Calculated properties

monoclinic GaAlNP (space group Cm, No. 8), ε_biax = -2% in the (010) plane by PBE -> average volume per atom 15.1 Å3/atom
3R-tungsten disulfide (space group R3m, No. 160) by PBE+D3(BJ) -> average volume per atom 17.4 Å3/atom [experiment: volume 17.74 Å³/atom (diffraction)]
orthorhombic ordered Ta0.5Nb0.5O2 (space group Cmmm, No. 65) by PBEsol -> average volume per atom 11.7 Å3/atom
rhombohedral ordered Sn0.5Ge0.5 (space group R-3m, No. 166) by PBEsol -> average volume per atom 28.8 Å3/atom
hexagonal Be3AlPBi2 (space group P-6m2, No. 187) by PET-MAD-S 1.6 (machine-learned potential) -> average volume per atom 19.9 Å3/atom
rhombohedral cobalt zinc oxide CoZnO2 (space group R-3m, No. 166) by rigid-ion Morse (force field) -> average volume per atom 9.3 Å3/atom
δ2-molybdenum mononitride, +1.5% uniaxial strain parallel to [1-100] by PBE -> average volume per atom 10.1 Å3/atom [experiment: unstrained MoN (P63mc): volume 10.01 Å³/atom (diffraction)]
orthorhombic B2NP (space group Pmm2, No. 25) by PBE+D3(BJ) -> average volume per atom 11.9 Å3/atom
TiPt2IrSi4 (space group Pm) by MACE-MPA-0 (machine-learned potential) -> average volume per atom 15.1 Å3/atom
orthorhombic lead zirconium titanium oxide Pb3ZrTi2O9 (space group Cmm2, No. 35) by PBE -> average volume per atom 14.2 Å3/atom
Hf5Zr2N7 (space group C2/m), -1% biaxial strain in the (010) plane by PBE -> average volume per atom 11.7 Å3/atom
monoclinic SbGaNP (space group Pm, No. 6), -0.75% uniaxial strain parallel to [001] by PBEsol -> average volume per atom 18.5 Å3/atom